When NaInO2 (space group R-3m) is calculated with vdW-DF3-opt2, the lattice constant a is 3.255 Å and the lattice constant c is 16.350 Å. Experiment gives NaInO2 (R-3m) a = 3.235, c = 16.35 Å (CsCl2I type). We ran HSE06+D3 on AgPd(IO3)3 (space group P-1) and found that its calculated least direct gap is 3.48 eV. We ran HSEsol on orthoferrite SmFeO3 (space group Pnma) and found that its energy of formation is -2.80 eV per atom. Measurements on it find a formation enthalpy of -1367 kJ/mol (compiled experimental thermochemistry). We ran revPBE+D3 on GdPd3 (space group Pm-3m) and found that its energy of formation is -0.87 eV per atom. Experimentally, it has a formation enthalpy of -319 kJ/mol (powder, direct synthesis calorimetry). When ErCl3 (space group C2/m) is calculated with AM05 (remark: it relaxed far from the starting structure), the lattice constant a is 6.850 Å, the lattice constant b is 11.864 Å, the lattice constant c is 9.977 Å and the cell angle β is 103.25 degrees. When RbBO2 (space group R-3c) is calculated with HSE06, the calculated least direct gap is 5.59 eV. We ran r2SCANh on NdGaO3 (space group Pnma) (remark: the highest of several in any direction) and found that its LO phonon at Γ is 663 cm⁻¹. We ran HSE06, corrected for spin-orbit coupling on double perovskite Sr2CaWO6 (space group P2_1/c) and found that its calculated least direct gap is 4.72 eV. Experiment gives it a band gap of 3.51 eV (double perovskite, powder, optical gap quoted from earlier work). We ran r2SCAN on YB4 (space group P4/mbm) and found that its cohesive energy is 6.42 eV per atom. When α-Sn is calculated with r2SCAN+D4, the isotropic shear modulus is 26.0 GPa, the isotropic Young's modulus is 65.3 GPa, the isotropic Poisson's ratio is 0.254, the elastic constant C11 is 68.2 GPa, the elastic constant C12 is 32.2 GPa and the elastic constant C13 is 32.2 GPa. When it is measured, the C11 is 69 GPa (semiconducting form) and the C12 is 29.3 GPa (inelastic neutron scattering). When Sn (I41/amd) is measured, the shear modulus is 17.2 GPa, the Young's modulus is 45 GPa (293 K) and the Poisson's ratio is 0.33 (293 K, annealed). When A15 Nb3Sn is calculated with revPBE, the energy of formation is -0.16 eV per atom. As measured, NbSn0.3333 (alloy, Pm-3n) has a formation enthalpy of -21.59 kJ/mol (298 K, Knudsen effusion mass spectrometry at high temperature). When KLuW2O8 (space group C2/c) is calculated with HSE06+D3 (remark: without LO-TO splitting), the top optical phonon is 975 cm⁻¹. We ran optB88-vdW on portlandite (Ca(OH)2) and found that its bulk modulus is 39 GPa. Experiment gives it a bulk modulus of 33 GPa. When brownmillerite Ca2Fe2O5 is calculated with PBEsol, the bulk modulus is 130 GPa. When omeiite (OsAs2) (space group Pnnm) (on the r2SCAN structure) is calculated with LAK, the calculated least direct gap is 1.23 eV. When Lu5Si3 (space group P6_3/mcm) is calculated with rev-vdW-DF2, the lattice constant a is 8.174 Å and the lattice constant c is 6.100 Å. In the lab, it shows a = 8.21 Å. We ran LDA on Sr (space group Fm-3m) and found that its bulk modulus is 14 GPa. Experiment gives it a bulk modulus of 12 GPa (fcc). When TaCl4 (space group C2/m) is calculated with revTPSS, the energy of formation is -1.31 eV per atom. Experiment gives TaCl4 (C2/m) a formation enthalpy of -705 kJ/mol (monoclinic, 298 K). We ran HSE06+D3 on zinc-blende ZnS (space group F-43m) and found that its calculated band gap is 3.46 eV. In experiments on it, the band gap is 3.67 eV (cubic, 298 K). When vacancy-ordered layered perovskite Cs3Bi2Br9 is calculated with SCAN, the energy of formation is -1.36 eV per atom. We ran HSE06+D3 on karrooite (MgTi2O5) (space group Cmcm) and found that its lattice constant a is 3.697 Å, its lattice constant b is 9.632 Å and its lattice constant c is 9.906 Å. As measured, MgTi2O5 (Cmcm) has a = 3.745, b = 9.749, c = 9.991 Å (powder XRD, on the paper's own axes). We ran r2SCAN+rVV10 on NaCl-type BaO and found that its energy of formation is -2.83 eV per atom. In experiments on BaO (Fm-3m), the formation enthalpy is -553.5 kJ/mol, or -2.868 eV/atom (NaCl type, 298 K). We ran r2SCANh on CdCl2-type NiI2 (space group R-3m) and found that its calculated band gap is 2.24 eV. In experiments on it, the optical gap is 1.25 eV. We ran PBE+D3 on alpha-Y and found that its elastic constant C33 is 85.2 GPa, its elastic constant C44 is 26.2 GPa and its elastic constant C66 is 26.6 GPa. As measured, it has a C33 of 76.9 GPa, a C44 of 24.3 GPa (295 K, measured values compiled by Hearmon) and a C66 of 24.7 GPa (hexagonal, single crystal, 298 K). When PdIn (space group Pm-3m) is calculated with revPBE, the volume is 18.5 Å³ per atom. We ran LDA on CuCrO2 (space group R-3m) and found that its bulk modulus is 160 GPa. In experiments on it, the bulk modulus is 156 GPa (delafossite, rhombohedral, powder, high-pressure XRD). We ran optB86b-vdW on Bi2I4O13 (space group P2_12_12_1) and found that its calculated least direct gap is 2.82 eV. We ran r2SCAN on Cu2MnIn (space group Fm-3m) and found that its lattice constant a is 6.174 Å. In the lab, it shows a = 6.206 Å (L21, 298 K). We ran PBE on orthorhombic PbHfO3 (space group Pbam) and found that its static permittivity is 106.0. In experiments on it, the static permittivity is 90 (powder). When NaCl-type YbS is calculated with vdW-DF3-opt2, the volume is 21.0 Å³ per atom. Experimentally, it has a volume of 22.87 Å³/atom (diffraction). We ran G0W0 from PBE on stibnite Sb2S3 (after r2SCAN+rVV10 structural relaxation) and found that its calculated least direct gap is 1.94 eV. In the lab, Sb2S3 (Pnma) shows a smallest direct gap of 1.72 eV (single crystal, optical absorption). We ran QSGW on NbBr5 (space group P-1) (after r2SCAN+rVV10 structural relaxation) and found that its calculated least direct gap is 3.65 eV.